## SnSi5C4Ge2 (R3), Sb_Ge (next to 3 Si and 1 Sn), substituted fraction x = 1/4
DFT (r2SCAN) results
substitution energy: 1.9 eV

## MoReSn2S8 (Pmm2), S_i×, supercell of 24 atoms
rev-vdW-DF2 results
largest displacement of a host atom: 2.651 angstrom

## sinoite (disilicon dinitride oxide), (110) facet, slab thickness = 18.7 Å
MACE-MPA-0 (machine-learned potential) results
γ_surf: 1.8 J/m2

## (110) CoPd2Ni surface (Pmm2), slab thickness = 8.5 Å
RPBE results
remark: doubtful: it includes the strain energy of another functional's geometry
γ_surf: 1.2 J/m2

## vacancy-ordered double perovskite cesium hexabromoplatinate(IV), (110) facet, slab thickness = 3.8 Å
PBE0@PBE results
theoretical E_gap: 3.7 eV
measured: bulk Cs2PtBr6 (Fm-3m): optical gap 1.88 eV (powder)

## (11-20) HgZnSeTe surface (P3m1), slab thickness = 6.5 Å
DFT (r2SCAN) results
CBM depth below vacuum: 4.1 eV

## SnPbS2, film, in (110) orientation,, slab thickness ca. 12 Å, Miller indices {100} in the underlying cubic lattice, Mg substitution at the outermost Pb positions
HSE06@PBE results
theoretical E_gap: 1.4 eV

## ZrTiSi4 (Amm2), As_Si (site 4 of 4), substituted fraction x = 1/20
DFT (LDA) results
electronic density of states near the Fermi level (within about 0.4 eV): 0.322 states/eV per atom

## (010) Pd2Zn surface (Pnma), slab thickness = 4.2 Å
DFT-PBE results
⟨dNN⟩: 2.598 angstrom
z_max − z_min of the slab's atomic positions: 2.347 angstrom
shortest interatomic distance: 2.545 angstrom

## caesium lead bromide (CsPbBr3) (I4/mcm)
DFT-PBE results
ΔEf: -1.4 eV atom⁻¹

## HgZn2S3 (P63mc), Va_Zn× (site 2 of 2), 36-atom supercell, referenced to the pure elements
MACE-MPA-0 (machine-learned potential) results
defect formation energy: 3.3 eV

## Co4SiGe3 (R3), Fe substituting for Co (next to 6 Co, 6 Ge and 1 Si), under -1% of biaxial strain in the (0001) plane ({111} on the underlying cubic axes), 6.25% Fe
DFT-PBEsol results
total magnetization of the cell: 0.951 μB
largest local spin magnetic moment μ_spin: 0.571 μB

## Ti2AlC MAX phase (P63/mmc), B substituting for C, 1 in 8
rSCAN results
electronic density of states near the Fermi level (within about 0.4 eV): 0.374 states/eV per atom

## Mn3Sn (P63/mmc)
DFT-PBEsol results
atomic volume: 13 Å³ per atom

## TiPdSi2 (Pmc21)
MACE-MPA-0 (machine-learned potential) results
atomic volume: 15 Å³ per atom

## tetragonal lead(II) titanate
DFT-PBEsol results
cell length a: 3.860 angstrom
unit-cell edge length c: 4.263 angstrom
crystallographic density Dx: 7.924 g/cc
⟨dNN⟩: 1.990 angstrom
mean interatomic distance between lead and its 12 nearest neighbouring atoms: 2.860 angstrom
measured: a = 3.896, c = 4.136 Å (tetragonal perovskite type), density 7.9 g/cm³ (single crystal)